Relaxed structures from a DFT study of interstitial Mn in C (Fd-3m)

They can include metastable forms and reference structures, such as a clean host or a free molecule. Learned potentials proposed many of the starting structures, and made any amorphous part.

A periodic cell (C128Mn, charge -3), relaxed in HSE06 with forces of up to 0.29 eV/Å left:
129
Lattice="7.1195 -7.1195 0 7.1195 0 7.1195 0 -7.1195 7.1195" pbc="T T T"
C 6.69 -5.784 1.34
C 4.9 -4.013 1.323
C 3.134 -2.224 1.324
C 1.349 -0.437 1.331
C 7.573 -8.445 2.216
C 5.784 -6.678 2.224
C 4.005 -4.897 2.218
C 2.239 -3.108 2.212
C 6.675 -7.561 3.11
C 4.897 -5.785 3.111
C 8.441 -5.788 3.103
C 3.127 -4.003 3.106
C 6.672 -4.007 3.112
C 1.353 -2.214 3.105
C 4.894 -2.225 3.112
C 3.08 -0.465 3.133
C 7.609 -10.191 3.976
C 9.32 -8.476 4
C 5.788 -8.449 4
C 4.006 -6.675 4.003
C 7.553 -6.68 4.001
C 2.238 -4.888 3.996
C 5.781 -4.896 4.003
C 4.001 -3.118 4.003
C 10.873 -6.866 4.153
C 6.695 -9.329 4.89
C 4.897 -7.564 4.893
C 8.422 -7.587 4.9
C 3.121 -5.783 4.891
C 6.67 -5.786 4.893
C 10.06 -5.825 4.936
C 1.362 -3.983 4.889
C 4.894 -4.005 4.893
C 8.441 -4.002 4.891
C 3.097 -2.249 4.9
C 6.67 -2.222 4.893
C 4.832 -0.559 4.953
C 7.589 -11.987 5.755
C 5.81 -10.222 5.761
C 9.346 -10.239 5.782
C 4.007 -8.458 5.783
C 7.555 -8.458 5.782
C 11.083 -8.519 5.815
C 2.228 -6.672 5.782
C 5.781 -6.676 5.786
C 9.259 -6.712 5.816
C 4.005 -4.896 5.785
C 7.553 -4.896 5.786
C 5.779 -3.117 5.786
C 12.802 -6.91 6.017
C 6.68 -11.132 6.659
C 4.9 -9.353 6.665
C 8.451 -9.35 6.677
C 3.122 -7.563 6.673
C 6.67 -7.568 6.678
C 10.211 -7.578 6.689
C 1.34 -5.781 6.665
C 4.897 -5.784 6.676
C 8.422 -5.794 6.695
C 3.117 -4.01 6.679
C 6.675 -4.002 6.668
C 10.187 -4.011 6.678
C 4.886 -2.249 6.693
C 8.457 -2.215 6.659
C 6.702 -0.497 6.702
C 12.095 -5.913 6.809
C 7.579 -13.798 7.565
C 5.797 -12.038 7.568
C 9.35 -12.021 7.57
C 4.006 -10.243 7.554
C 7.562 -10.241 7.565
C 11.129 -10.244 7.571
C 2.232 -8.452 7.558
C 5.777 -8.455 7.569
C 9.333 -8.464 7.578
C 12.913 -8.477 7.584
C 4.008 -6.674 7.572
C 7.553 -6.672 7.569
C 11.103 -6.689 7.601
C 5.788 -4.891 7.559
C 9.323 -4.893 7.574
C 7.571 -3.106 7.551
C 6.693 -5.78 8.441
C 4.904 -3.991 8.444
C 8.473 -3.999 8.435
C 6.682 -2.213 8.441
C 8.459 -11.13 8.459
C 10.236 -9.353 8.463
C 6.673 -9.346 8.457
C 4.9 -7.553 8.468
C 8.448 -7.565 8.462
C 12.006 -7.58 8.471
C 3.133 -5.787 8.471
C 10.226 -5.787 8.459
C 9.342 -13.797 9.346
C 7.563 -12.021 9.345
C 5.777 -10.238 9.341
C 12.935 -10.194 9.306
C 4.003 -8.454 9.342
C 11.129 -8.456 9.349
C 9.349 -6.669 9.341
C 5.809 -6.642 9.343
C 7.609 -4.864 9.302
C 11.165 -12.005 9.352
C 9.351 -10.246 9.357
C 7.556 -8.451 9.356
C 6.79 -3.889 10.124
C 8.454 -9.347 10.241
C 12.021 -9.328 10.216
C 10.236 -7.565 10.235
C 6.668 -7.542 10.249
C 8.481 -5.777 10.21
C 5.081 -5.628 10.155
C 10.257 -11.142 10.25
C 13.1 -11.823 10.944
C 9.315 -12.032 11.117
C 7.554 -10.235 11.127
C 11.158 -10.229 11.113
C 9.345 -8.454 11.128
C 5.764 -8.449 11.139
C 7.578 -6.636 11.105
C 12.186 -11.019 11.869
C 6.802 -5.603 11.851
C 10.243 -9.35 12.015
C 8.453 -7.552 12.01
Mn 12.061 -12.879 12.065
C 10.78 -12.043 12.918
C 9.325 -10.22 12.904
C 7.57 -8.458 12.901

A periodic cell (C128Mn, charge -1), relaxed in HSE06 with forces of up to 0.14 eV/Å left:
129
Lattice="7.1195 -7.1195 0 7.1195 0 7.1195 0 -7.1195 7.1195" pbc="T T T"
C 4.907 -3.997 1.342
C 3.118 -2.244 1.32
C 1.351 -0.461 1.347
C 6.714 -5.778 1.376
C 7.562 -8.47 2.228
C 5.795 -6.678 2.237
C 4.011 -4.893 2.223
C 2.222 -3.129 2.221
C 3.051 -0.471 3.05
C 6.675 -7.572 3.118
C 4.899 -5.786 3.115
C 8.433 -5.785 3.094
C 3.116 -4.011 3.113
C 6.671 -3.999 3.114
C 1.323 -2.245 3.115
C 4.891 -2.232 3.097
C 7.556 -10.245 4.007
C 5.78 -8.456 4.002
C 9.317 -8.473 3.989
C 4.005 -6.673 4.004
C 7.556 -6.678 4
C 2.225 -4.894 4.01
C 5.781 -4.893 4.003
C 3.999 -3.117 3.998
C 10.121 -5.765 4.84
C 4.757 -0.518 4.755
C 6.675 -9.344 4.893
C 4.894 -7.565 4.892
C 8.445 -7.57 4.888
C 3.119 -5.786 4.896
C 6.671 -5.785 4.89
C 1.347 -3.997 4.904
C 4.892 -4.004 4.89
C 8.432 -3.997 4.879
C 3.1 -2.233 4.889
C 6.663 -2.219 4.893
C 7.632 -11.983 5.834
C 5.78 -10.227 5.779
C 9.344 -10.227 5.777
C 4.003 -8.456 5.78
C 7.56 -8.452 5.78
C 11.109 -8.453 5.756
C 2.238 -6.678 5.794
C 5.781 -6.674 5.78
C 9.327 -6.667 5.774
C 4.004 -4.892 5.781
C 7.556 -4.893 5.778
C 5.779 -3.112 5.779
C 6.694 -11.108 6.69
C 4.895 -9.345 6.673
C 8.461 -9.33 6.671
C 3.121 -7.572 6.673
C 6.672 -7.562 6.671
C 10.26 -7.541 6.658
C 1.38 -5.778 6.711
C 4.893 -5.785 6.669
C 8.448 -5.786 6.67
C 3.116 -3.998 6.668
C 6.67 -4.007 6.668
C 10.206 -3.994 6.663
C 4.896 -2.218 6.661
C 8.461 -2.245 6.67
C 6.765 -0.57 6.763
C 12.273 -5.888 6.87
C 11.121 -10.222 7.547
C 7.617 -13.82 7.616
C 5.838 -11.982 7.63
C 9.356 -12.01 7.57
C 4.006 -10.246 7.555
C 7.569 -10.211 7.568
C 2.229 -8.47 7.561
C 5.78 -8.452 7.56
C 12.918 -8.495 7.589
C 9.352 -8.432 7.555
C 4.001 -6.677 7.556
C 7.56 -6.67 7.56
C 11.188 -6.688 7.583
C 5.779 -4.893 7.556
C 9.346 -4.904 7.558
C 7.566 -3.132 7.566
C 10.235 -9.331 8.443
C 4.89 -7.568 8.445
C 3.099 -5.785 8.432
C 6.672 -5.786 8.447
C 10.259 -5.785 8.445
C 4.881 -3.997 8.432
C 8.455 -11.115 8.452
C 6.674 -9.33 8.459
C 8.456 -7.551 8.454
C 12.027 -7.588 8.474
C 8.457 -4.023 8.455
C 6.673 -2.247 8.46
C 9.321 -13.803 9.322
C 11.076 -12.009 9.29
C 5.778 -10.228 9.342
C 9.332 -10.217 9.331
C 12.899 -10.226 9.327
C 3.99 -8.472 9.316
C 11.126 -8.452 9.344
C 5.774 -6.664 9.331
C 9.348 -6.667 9.345
C 7.559 -4.905 9.346
C 7.569 -12.01 9.354
C 7.556 -8.433 9.351
C 4.846 -5.758 10.126
C 10.207 -11.116 10.206
C 8.446 -9.331 10.233
C 12.005 -9.333 10.219
C 10.236 -7.561 10.232
C 6.67 -3.994 10.209
C 6.661 -7.541 10.257
C 8.451 -5.787 10.254
C 12.772 -11.877 10.926
C 11 -13.89 11.015
C 9.287 -12.011 11.075
C 7.547 -10.222 11.12
C 11.09 -10.194 11.091
C 5.756 -8.452 11.107
C 9.346 -8.453 11.126
C 7.588 -6.69 11.184
C 11.976 -11.013 11.972
C 10.22 -9.332 12.004
C 8.478 -7.588 12.024
Mn 12.166 -12.948 12.165
C 6.877 -5.892 12.261
C 10.91 -11.877 12.768
C 9.325 -10.225 12.899
C 7.589 -8.496 12.917
C 13.245 -13.76 13.239

A periodic cell (C128Mn, charge -1, net moment 2 μB), relaxed in HSE06 with forces of up to 0.14 eV/Å left:
129
Lattice="7.1195 -7.1195 0 7.1195 0 7.1195 0 -7.1195 7.1195" pbc="T T T"
C 4.906 -4 1.34
C 3.12 -2.242 1.322
C 6.715 -5.778 1.377
C 1.357 -0.459 1.354
C 7.564 -8.468 2.231
C 5.795 -6.677 2.236
C 4.01 -4.895 2.222
C 2.223 -3.127 2.223
C 6.677 -7.569 3.119
C 4.899 -5.785 3.115
C 8.439 -5.782 3.099
C 3.116 -4.013 3.113
C 6.672 -4 3.113
C 1.324 -2.243 3.118
C 4.894 -2.24 3.094
C 3.056 -0.469 3.054
C 7.555 -10.244 4.007
C 5.779 -8.452 3.999
C 9.32 -8.47 3.993
C 4.004 -6.671 4.003
C 7.559 -6.675 4.002
C 2.223 -4.895 4.01
C 5.782 -4.893 4.003
C 3.999 -3.121 3.998
C 4.756 -0.564 4.752
C 6.668 -9.346 4.89
C 4.893 -7.563 4.891
C 8.446 -7.568 4.891
C 3.117 -5.785 4.897
C 6.672 -5.784 4.891
C 10.124 -5.749 4.856
C 1.343 -4 4.904
C 4.893 -4.006 4.891
C 8.435 -3.995 4.882
C 3.097 -2.241 4.892
C 6.667 -2.223 4.894
C 7.628 -11.989 5.83
C 5.767 -10.23 5.767
C 9.339 -10.232 5.778
C 4 -8.452 5.779
C 7.557 -8.454 5.779
C 11.106 -8.468 5.76
C 2.237 -6.678 5.795
C 5.781 -6.674 5.78
C 9.328 -6.662 5.779
C 4.004 -4.893 5.781
C 7.557 -4.893 5.779
C 5.78 -3.115 5.78
C 6.684 -11.114 6.681
C 4.892 -9.346 6.667
C 8.458 -9.332 6.67
C 3.121 -7.569 6.674
C 6.672 -7.562 6.67
C 10.258 -7.545 6.658
C 1.379 -5.779 6.712
C 4.894 -5.784 6.67
C 8.449 -5.784 6.673
C 3.116 -4 6.67
C 6.672 -4.007 6.67
C 10.215 -3.991 6.667
C 4.897 -2.223 6.664
C 8.463 -2.245 6.673
C 6.773 -0.572 6.771
C 12.266 -5.9 6.87
C 11.121 -10.223 7.549
C 7.623 -13.824 7.622
C 5.832 -11.989 7.626
C 9.356 -12.01 7.571
C 4.007 -10.244 7.555
C 7.563 -10.215 7.562
C 2.231 -8.468 7.563
C 5.779 -8.454 7.557
C 12.921 -8.495 7.589
C 9.349 -8.434 7.554
C 4.003 -6.675 7.558
C 7.561 -6.669 7.56
C 11.181 -6.689 7.582
C 5.78 -4.893 7.556
C 9.349 -4.901 7.56
C 7.567 -3.131 7.567
C 8.452 -11.114 8.45
C 10.234 -9.329 8.442
C 4.893 -7.567 8.444
C 3.102 -5.782 8.436
C 6.676 -5.784 8.447
C 10.257 -5.787 8.446
C 4.885 -3.995 8.432
C 6.673 -9.332 8.455
C 8.456 -7.551 8.453
C 12.027 -7.585 8.471
C 8.458 -4.021 8.456
C 6.675 -2.245 8.461
C 9.327 -13.801 9.327
C 11.081 -12.004 9.295
C 5.779 -10.233 9.338
C 9.329 -10.216 9.328
C 12.903 -10.223 9.325
C 3.993 -8.47 9.32
C 7.555 -8.434 9.348
C 11.127 -8.446 9.338
C 5.779 -6.661 9.328
C 9.346 -6.667 9.345
C 7.56 -4.902 9.349
C 7.571 -12.01 9.355
C 4.86 -5.747 10.122
C 10.207 -11.105 10.204
C 8.445 -9.33 10.231
C 12.003 -9.322 10.211
C 10.234 -7.559 10.231
C 6.669 -3.99 10.213
C 6.661 -7.546 10.255
C 8.449 -5.787 10.254
C 12.755 -11.849 10.937
C 11.018 -13.895 11.021
C 9.296 -12.005 11.08
C 7.55 -10.224 11.12
C 11.08 -10.164 11.079
C 5.761 -8.469 11.104
C 9.339 -8.446 11.126
C 7.585 -6.691 11.181
C 11.938 -11.006 11.937
C 10.214 -9.322 12.001
C 8.473 -7.586 12.025
Mn 12.162 -13.009 12.159
C 6.875 -5.902 12.261
C 10.932 -11.849 12.756
C 9.326 -10.224 12.902
C 7.589 -8.497 12.92
C 13.254 -13.767 13.251

A periodic cell (C128Mn, charge +2, net moment 1 μB), relaxed in DD-RSH-CAM with forces of up to 0.17 eV/Å left:
129
Lattice="7.1195 -7.1195 0 7.1195 0 7.1195 0 -7.1195 7.1195" pbc="T T T"
C 3.113 -2.222 1.333
C 1.331 -0.443 1.33
C 6.688 -5.779 1.359
C 4.897 -3.994 1.351
C 7.559 -8.451 2.223
C 5.786 -6.675 2.235
C 4.005 -4.895 2.232
C 2.224 -3.113 2.228
C 3.044 -0.489 3.042
C 6.676 -7.562 3.118
C 4.898 -5.784 3.12
C 8.452 -5.785 3.117
C 3.116 -4.008 3.114
C 6.679 -4.008 3.117
C 4.904 -2.257 3.091
C 1.331 -2.223 3.112
C 7.576 -10.218 4.004
C 9.323 -8.469 4.003
C 5.784 -8.449 4.004
C 4.006 -6.673 4.005
C 7.563 -6.673 4.007
C 2.229 -4.894 4.006
C 5.786 -4.896 4.007
C 4.002 -3.127 4
C 4.804 -0.65 4.74
C 6.68 -9.334 4.892
C 4.897 -7.561 4.895
C 8.451 -7.56 4.895
C 3.12 -5.784 4.894
C 6.675 -5.783 4.896
C 1.35 -3.993 4.894
C 4.896 -4.009 4.892
C 8.438 -3.989 4.896
C 3.096 -2.249 4.891
C 6.686 -2.24 4.89
C 10.087 -5.662 5.025
C 7.603 -11.984 5.803
C 5.789 -10.219 5.792
C 9.341 -10.238 5.784
C 7.565 -8.45 5.784
C 11.1 -8.493 5.77
C 4.005 -8.448 5.782
C 2.231 -6.672 5.784
C 5.785 -6.673 5.783
C 9.314 -6.668 5.813
C 4.006 -4.895 5.782
C 7.556 -4.892 5.788
C 5.784 -3.12 5.781
C 6.681 -11.115 6.681
C 4.895 -9.336 6.677
C 8.459 -9.341 6.672
C 3.117 -7.563 6.671
C 6.678 -7.563 6.67
C 10.238 -7.562 6.671
C 1.352 -5.78 6.682
C 4.896 -5.785 6.67
C 8.435 -5.782 6.694
C 3.118 -4.005 6.672
C 6.673 -4.003 6.673
C 10.197 -3.929 6.746
C 4.894 -2.232 6.668
C 8.45 -2.215 6.675
C 6.713 -0.484 6.706
C 12.056 -5.804 6.833
C 7.582 -13.785 7.583
C 5.8 -11.984 7.61
C 9.35 -12.011 7.565
C 4.005 -10.209 7.587
C 7.57 -10.228 7.567
C 11.124 -10.235 7.559
C 5.791 -8.458 7.554
C 9.348 -8.455 7.564
C 12.896 -8.464 7.573
C 2.223 -8.449 7.562
C 4.006 -6.676 7.555
C 7.564 -6.675 7.565
C 11.116 -6.688 7.603
C 5.786 -4.896 7.557
C 9.328 -4.89 7.588
C 7.561 -3.112 7.563
C 4.902 -7.578 8.429
C 3.111 -5.788 8.442
C 6.69 -5.786 8.436
C 4.898 -4.003 8.442
C 6.674 -2.222 8.45
C 8.46 -11.123 8.456
C 6.681 -9.344 8.452
C 10.24 -9.345 8.452
C 8.461 -7.563 8.452
C 12.015 -7.574 8.472
C 10.229 -5.784 8.471
C 8.454 -3.998 8.459
C 9.322 -13.791 9.322
C 11.117 -12.02 9.323
C 5.791 -10.243 9.339
C 9.348 -10.236 9.342
C 12.9 -10.219 9.328
C 4.008 -8.481 9.311
C 7.576 -8.458 9.339
C 11.122 -8.455 9.348
C 5.821 -6.699 9.296
C 9.344 -6.675 9.348
C 7.577 -4.895 9.331
C 7.572 -12.011 9.354
C 4.934 -5.81 10.103
C 10.236 -11.128 10.234
C 8.461 -9.346 10.233
C 12.015 -9.333 10.226
C 6.69 -7.574 10.226
C 10.236 -7.562 10.236
C 8.465 -5.783 10.231
C 6.713 -3.96 10.193
C 4.026 -6.949 10.931
C 13.007 -11.934 11.04
C 9.32 -11.999 11.124
C 7.565 -10.235 11.124
C 11.109 -10.208 11.107
C 5.817 -8.514 11.093
C 9.345 -8.451 11.122
C 7.587 -6.681 11.12
Mn 11.953 -13.017 12.021
C 12.004 -11.032 11.995
C 10.228 -9.329 12.015
C 8.465 -7.566 12.015
C 6.791 -5.742 12.015
C 9.323 -10.207 12.907
C 7.573 -8.461 12.897
C 10.951 -11.89 12.983
C 13.044 -13.759 13.112

A periodic cell (C128Mn, charge +1), relaxed in DD-RSH-CAM with forces of up to 0.17 eV/Å left:
129
Lattice="7.1195 -7.1195 0 7.1195 0 7.1195 0 -7.1195 7.1195" pbc="T T T"
C 4.898 -3.996 1.348
C 3.114 -2.225 1.335
C 1.334 -0.447 1.334
C 6.692 -5.779 1.357
C 7.559 -8.457 2.225
C 5.788 -6.676 2.233
C 4.006 -4.895 2.23
C 2.222 -3.116 2.229
C 6.676 -7.564 3.118
C 4.898 -5.785 3.118
C 8.447 -5.783 3.109
C 3.117 -4.008 3.115
C 6.677 -4.006 3.115
C 1.329 -2.227 3.116
C 4.903 -2.25 3.095
C 3.047 -0.483 3.058
C 7.571 -10.226 4.008
C 5.783 -8.45 4.003
C 9.324 -8.466 4.002
C 4.005 -6.673 4.005
C 7.561 -6.672 4.005
C 2.229 -4.894 4.006
C 5.785 -4.895 4.005
C 4.003 -3.124 4
C 4.814 -0.61 4.752
C 6.677 -9.336 4.895
C 4.896 -7.562 4.894
C 8.452 -7.558 4.895
C 3.119 -5.784 4.895
C 6.674 -5.783 4.895
C 1.35 -3.994 4.899
C 4.897 -4.008 4.893
C 8.435 -3.988 4.89
C 3.099 -2.244 4.891
C 6.686 -2.237 4.891
C 10.081 -5.649 4.993
C 7.606 -11.985 5.807
C 5.779 -10.212 5.794
C 9.343 -10.235 5.782
C 11.104 -8.482 5.761
C 4.003 -8.448 5.783
C 7.565 -8.448 5.783
C 2.231 -6.674 5.786
C 5.784 -6.674 5.782
C 9.318 -6.657 5.805
C 4.006 -4.896 5.783
C 7.557 -4.891 5.786
C 5.784 -3.119 5.781
C 6.679 -11.113 6.681
C 4.893 -9.335 6.68
C 8.459 -9.339 6.671
C 3.117 -7.564 6.673
C 6.677 -7.563 6.671
C 10.246 -7.555 6.663
C 1.355 -5.78 6.686
C 4.897 -5.785 6.671
C 8.438 -5.782 6.691
C 3.119 -4.005 6.672
C 6.673 -4.005 6.673
C 10.202 -3.946 6.743
C 4.895 -2.23 6.666
C 8.454 -2.223 6.676
C 6.726 -0.501 6.708
C 12.128 -5.857 6.836
C 7.586 -13.795 7.584
C 5.801 -11.989 7.606
C 9.35 -12.013 7.565
C 4.003 -10.215 7.586
C 7.567 -10.225 7.565
C 11.124 -10.235 7.558
C 2.223 -8.454 7.564
C 5.787 -8.458 7.555
C 12.903 -8.472 7.574
C 9.351 -8.45 7.558
C 4.006 -6.678 7.556
C 7.565 -6.673 7.564
C 11.138 -6.694 7.595
C 5.785 -4.897 7.559
C 9.333 -4.893 7.585
C 7.562 -3.118 7.566
C 10.24 -9.343 8.448
C 4.902 -7.581 8.431
C 3.108 -5.789 8.442
C 6.688 -5.79 8.44
C 4.895 -4.008 8.446
C 8.458 -11.122 8.452
C 6.68 -9.342 8.453
C 8.463 -7.562 8.451
C 12.017 -7.581 8.473
C 10.24 -5.786 8.462
C 8.454 -4.006 8.461
C 6.673 -2.231 8.454
C 9.322 -13.795 9.326
C 11.114 -12.027 9.322
C 5.788 -10.24 9.34
C 9.345 -10.233 9.336
C 12.898 -10.229 9.334
C 4.002 -8.477 9.318
C 7.575 -8.455 9.341
C 11.125 -8.456 9.345
C 5.816 -6.699 9.298
C 9.348 -6.674 9.346
C 7.573 -4.899 9.337
C 7.569 -12.012 9.35
C 4.896 -5.856 10.104
C 10.232 -11.124 10.226
C 8.46 -9.344 10.232
C 12.012 -9.333 10.224
C 6.688 -7.572 10.23
C 10.238 -7.562 10.234
C 8.463 -5.786 10.235
C 6.702 -3.981 10.206
C 4.045 -6.906 10.921
C 9.308 -11.996 11.106
C 12.981 -11.934 11.07
C 7.562 -10.232 11.122
C 11.105 -10.196 11.098
C 5.813 -8.5 11.101
C 9.343 -8.449 11.123
C 7.584 -6.682 11.132
Mn 11.963 -12.964 12.046
C 11.978 -11.006 12.002
C 10.224 -9.326 12.01
C 8.465 -7.57 12.017
C 6.795 -5.767 12.06
C 10.914 -11.848 12.901
C 9.324 -10.211 12.907
C 7.578 -8.471 12.903
C 13.071 -13.761 13.122

A periodic cell (C128Mn, net moment 1 μB), relaxed in DD-RSH-CAM with forces of up to 0.16 eV/Å left:
129
Lattice="7.1195 -7.1195 0 7.1195 0 7.1195 0 -7.1195 7.1195" pbc="T T T"
C 3.103 -2.235 1.325
C 1.315 -0.444 1.327
C 6.685 -5.773 1.359
C 4.898 -3.988 1.355
C 7.547 -8.457 2.222
C 5.786 -6.671 2.234
C 4.003 -4.892 2.233
C 2.212 -3.12 2.228
C 2.997 -0.525 3.035
C 6.675 -7.56 3.12
C 4.897 -5.782 3.12
C 8.46 -5.786 3.124
C 3.111 -4.009 3.116
C 6.682 -4.006 3.12
C 4.903 -2.266 3.08
C 1.315 -2.232 3.116
C 7.571 -10.218 4.01
C 9.304 -8.479 3.992
C 5.785 -8.445 4.008
C 4.005 -6.671 4.008
C 7.565 -6.67 4.009
C 2.225 -4.893 4.009
C 5.787 -4.894 4.008
C 4.001 -3.128 3.995
C 4.798 -0.64 4.662
C 6.686 -9.32 4.906
C 4.897 -7.559 4.897
C 8.46 -7.554 4.893
C 3.117 -5.783 4.896
C 6.677 -5.782 4.898
C 1.35 -3.989 4.904
C 4.896 -4.008 4.892
C 8.448 -3.991 4.898
C 3.094 -2.246 4.884
C 6.686 -2.236 4.884
C 10.148 -5.654 5.025
C 11.108 -8.479 5.73
C 7.608 -11.976 5.822
C 5.793 -10.18 5.827
C 9.347 -10.234 5.783
C 4.003 -8.446 5.787
C 7.575 -8.438 5.788
C 2.224 -6.669 5.786
C 5.787 -6.671 5.785
C 9.341 -6.655 5.799
C 4.006 -4.895 5.784
C 7.561 -4.89 5.788
C 5.786 -3.116 5.778
C 6.687 -11.097 6.702
C 4.898 -9.324 6.69
C 8.469 -9.335 6.675
C 3.111 -7.563 6.669
C 6.682 -7.559 6.674
C 10.256 -7.553 6.654
C 1.349 -5.774 6.689
C 4.895 -5.787 6.672
C 8.448 -5.78 6.688
C 3.12 -4.005 6.674
C 6.671 -4.005 6.674
C 10.21 -3.941 6.738
C 4.895 -2.223 6.654
C 8.441 -2.213 6.673
C 6.689 -0.45 6.698
C 12.045 -5.746 6.803
C 7.571 -13.789 7.581
C 5.793 -11.971 7.619
C 9.346 -12.016 7.564
C 3.997 -10.211 7.588
C 7.581 -10.22 7.578
C 11.129 -10.238 7.561
C 2.212 -8.451 7.559
C 5.788 -8.459 7.553
C 12.893 -8.454 7.564
C 9.363 -8.448 7.558
C 4.001 -6.684 7.551
C 7.572 -6.67 7.563
C 11.131 -6.672 7.588
C 5.786 -4.901 7.562
C 9.329 -4.883 7.588
C 7.553 -3.114 7.565
C 4.904 -7.598 8.413
C 3.094 -5.795 8.433
C 6.686 -5.795 8.443
C 8.468 -11.123 8.464
C 6.685 -9.342 8.456
C 10.248 -9.345 8.453
C 8.469 -7.562 8.45
C 12.015 -7.565 8.465
C 10.232 -5.78 8.466
C 4.895 -4.025 8.456
C 8.441 -4.005 8.466
C 6.661 -2.228 8.451
C 9.305 -13.807 9.319
C 11.108 -12.068 9.321
C 5.789 -10.245 9.34
C 12.893 -10.235 9.344
C 3.985 -8.501 9.296
C 7.585 -8.458 9.341
C 11.128 -8.451 9.347
C 5.817 -6.721 9.279
C 9.346 -6.672 9.348
C 7.557 -4.9 9.349
C 7.576 -12.011 9.36
C 9.363 -10.24 9.35
C 4.797 -6.018 10.038
C 10.256 -11.144 10.245
C 8.469 -9.349 10.237
C 12.015 -9.334 10.233
C 6.691 -7.578 10.221
C 10.238 -7.561 10.237
C 8.457 -5.783 10.237
C 6.69 -3.98 10.229
C 4.051 -7.002 10.796
C 9.341 -12 11.143
C 7.571 -10.236 11.129
C 11.131 -10.21 11.126
C 5.817 -8.52 11.077
C 9.346 -8.45 11.127
C 7.575 -6.669 11.13
C 13.03 -11.821 11.231
Mn 11.982 -13.029 11.888
C 10.232 -9.332 12.018
C 8.457 -7.562 12.016
C 12.043 -10.996 12.053
C 6.787 -5.736 12.062
C 9.329 -10.211 12.915
C 7.557 -8.449 12.899
C 11.023 -11.907 13.009
C 13.028 -13.686 13.097

A periodic cell (C128Mn, charge -2, net moment 1 μB), relaxed in DD-RSH-CAM with forces of up to 0.38 eV/Å left:
129
Lattice="7.1195 -7.1195 0 7.1195 0 7.1195 0 -7.1195 7.1195" pbc="T T T"
C 4.907 -4.002 1.333
C 3.121 -2.244 1.319
C 6.716 -5.776 1.376
C 1.359 -0.459 1.355
C 7.564 -8.468 2.231
C 5.795 -6.676 2.234
C 4.011 -4.895 2.217
C 2.222 -3.127 2.221
C 6.676 -7.568 3.119
C 4.898 -5.785 3.113
C 8.438 -5.782 3.096
C 3.116 -4.014 3.111
C 6.672 -3.999 3.112
C 1.323 -2.245 3.117
C 4.894 -2.241 3.091
C 3.058 -0.466 3.056
C 7.553 -10.244 4.006
C 5.778 -8.452 3.999
C 9.318 -8.473 3.99
C 4.004 -6.673 4.002
C 7.559 -6.674 4
C 2.223 -4.895 4.009
C 5.782 -4.893 4.001
C 3.997 -3.121 3.995
C 4.748 -0.555 4.747
C 10.133 -5.758 4.85
C 6.669 -9.346 4.892
C 4.894 -7.563 4.892
C 8.447 -7.567 4.889
C 3.119 -5.786 4.895
C 6.672 -5.784 4.892
C 1.341 -4.002 4.904
C 4.892 -4.006 4.889
C 8.435 -3.995 4.884
C 3.096 -2.241 4.891
C 6.663 -2.221 4.894
C 7.626 -11.995 5.826
C 5.764 -10.233 5.763
C 9.338 -10.233 5.776
C 4 -8.452 5.78
C 7.558 -8.453 5.777
C 11.105 -8.466 5.756
C 2.238 -6.678 5.795
C 5.782 -6.674 5.782
C 9.332 -6.663 5.774
C 4.003 -4.893 5.782
C 7.557 -4.893 5.78
C 5.778 -3.114 5.779
C 10.209 -3.99 6.649
C 6.684 -11.117 6.677
C 4.893 -9.346 6.668
C 8.457 -9.333 6.67
C 3.123 -7.568 6.675
C 6.673 -7.564 6.672
C 10.261 -7.544 6.655
C 1.381 -5.777 6.713
C 4.894 -5.784 6.671
C 8.45 -5.784 6.672
C 3.116 -3.999 6.671
C 6.671 -4.007 6.67
C 4.896 -2.221 6.663
C 8.458 -2.24 6.671
C 6.775 -0.572 6.772
C 12.283 -5.905 6.863
C 7.625 -13.827 7.624
C 5.834 -11.993 7.621
C 9.358 -12.012 7.573
C 4.003 -10.247 7.55
C 7.562 -10.219 7.559
C 11.123 -10.224 7.55
C 2.231 -8.468 7.563
C 5.778 -8.452 7.56
C 12.923 -8.494 7.588
C 9.352 -8.435 7.551
C 4.002 -6.674 7.562
C 7.561 -6.669 7.562
C 11.189 -6.686 7.573
C 5.779 -4.893 7.56
C 9.35 -4.898 7.554
C 7.566 -3.13 7.567
C 10.234 -9.33 8.442
C 3.104 -5.781 8.442
C 10.26 -5.785 8.438
C 4.885 -3.996 8.438
C 8.453 -11.115 8.45
C 6.674 -9.334 8.453
C 4.893 -7.564 8.451
C 8.456 -7.555 8.451
C 12.026 -7.584 8.468
C 6.673 -5.785 8.453
C 8.457 -4.022 8.454
C 6.673 -2.244 8.46
C 9.327 -13.803 9.328
C 11.084 -12.009 9.306
C 5.777 -10.234 9.334
C 9.331 -10.219 9.33
C 12.906 -10.222 9.327
C 3.991 -8.471 9.318
C 7.554 -8.436 9.349
C 11.129 -8.445 9.337
C 5.777 -6.658 9.343
C 9.347 -6.667 9.34
C 7.571 -12.012 9.355
C 7.558 -4.901 9.351
C 10.208 -11.107 10.21
C 8.445 -9.332 10.231
C 12.001 -9.32 10.211
C 10.233 -7.559 10.228
C 4.866 -5.741 10.154
C 6.661 -3.99 10.217
C 6.661 -7.546 10.259
C 8.451 -5.788 10.252
C 12.743 -11.827 10.947
C 10.991 -13.897 11.042
C 9.296 -12.01 11.083
C 7.548 -10.224 11.122
C 11.08 -10.159 11.085
C 5.752 -8.465 11.102
C 9.341 -8.448 11.127
C 7.591 -6.694 11.182
C 11.937 -11 11.937
C 10.213 -9.321 12.002
C 8.476 -7.587 12.022
Mn 12.189 -13.015 12.179
C 6.882 -5.918 12.26
C 10.907 -11.828 12.731
C 9.322 -10.219 12.908
C 7.587 -8.496 12.922
C 13.268 -13.771 13.25
